LDA run on TiSiO4 (100) surface (Cmmm), 6.3 Å film finished: E_vac − E_VBM = 8.14 eV
r2SCAN run on InGaAlAs3 (Cm), (010) surface, 8.2 Å film finished: E_vac − E_VBM = 5.36 eV
PBE0@PBE run on Sb2SeTe2 (R3m), sheet, 3 layers (remark: doubtful) finished: E_vac − E_VBM = 4.47 eV
PBEsol run on indium aluminum gallium selenide (In4AlGaSe6), sheet (remark: doubtful) finished: E_vac − E_VBM = 5.98 eV
PBE run on indium gallium nitride (In2GaN3) (I-4m2), (100) slab, 5.2 Å film finished: E_vac − E_VBM = 5.14 eV
PBE0@PBE run on rocksalt BaS (110) surface (Fm-3m), 4.4 Å film finished: E_vac − E_VBM = 5.02 eV; vs measured: BaS (cubic, Fm-3m): ionisation energy = 4.9 eV (298 K, photoelectric threshold)
r2SCAN run on V2Cl3Br3, S on the Cl site (S_Cl) in a sheet, 16.7% S (remark: doubtful: the cells may differ in a second way, such as a distortion that only some of them made, so their differences needn't come from the stated change) finished: E_vac − E_VBM = 6.61 eV
PBE run on hafnium titanium oxide (HfTiO4) (Pc), (010) slab, 10.0 Å film finished: E_vac − E_VBM = 7.22 eV
RPBE run on TiGeO4 (010) surface (Cmmm), 12.9 Å film finished: E_vac − E_VBM = 7.62 eV
HSE06@PBE run on Janus SnSSe, sheet, 4 layers (remark: doubtful) finished: E_vac − E_VBM = 6.83 eV
PBE0@PBE run on yttrium niobium oxide (YNbO4) (P2/c), (001) slab, 10.5 Å film finished: E_vac − E_VBM = 8.79 eV
PBE run on Ga5P4As (11-20) surface (R3m), 7.9 Å film finished: E_vac − E_VBM = 5.29 eV
LDA run on Al4PAs3 (010) surface (Cm), 7.9 Å film finished: E_vac − E_VBM = 5.77 eV
LDA run on cesium indium selenide (CsInSe3) (P2_1/c), (100) slab, 8.0 Å film finished: E_vac − E_VBM = 4.89 eV
PBE+D3(BJ) run on MoSeTe (C2/m), sheet, 1 layer finished: E_vac − E_VBM = 4.98 eV
HSE06@PBE run on AlBN2 (11-20) surface (P3m1), 7.1 Å film finished: E_vac − E_VBM = 5.84 eV
PBE+D3(BJ) run on Hf2SSe3 (C2/m), sheet, 2 layers finished: E_vac − E_VBM = 5.57 eV
r2SCAN run on MgGeO3 (001) surface (C2/m), 5.7 Å film finished: E_vac − E_VBM = 6.92 eV
PBE0@PBE run on Al4PAs2Sb (11-20) surface (P3m1), 8.2 Å film finished: E_vac − E_VBM = 5.86 eV
PBE+U run on rutile TiO2 (001) surface, 4.4 Å film finished: E_vac − E_VBM = 5.30 eV; vs measured: ionisation energy = 7.36 eV (single crystal, (001) face, photoelectron spectroscopy)
PBEsol run on PbSnSSe (11-20) surface (R3m), 4.2 Å film finished: E_vac − E_VBM = 4.72 eV
PBE run on hafnium oxide (HfO2) (P4_2/nmc), (100) slab, 8.9 Å film finished: E_vac − E_VBM = 4.99 eV
PBE0@PBE run on BN, neutral N vacancy (VN) in a sheet, under +1.6% of biaxial strain in its plane, 32-atom cell finished: E_vac − E_VBM = 3.48 eV
PBEsol run on SnSiGe2 (110) surface (I-42d), 4.2 Å film, hydrogen-capped finished: E_vac − E_VBM = 4.97 eV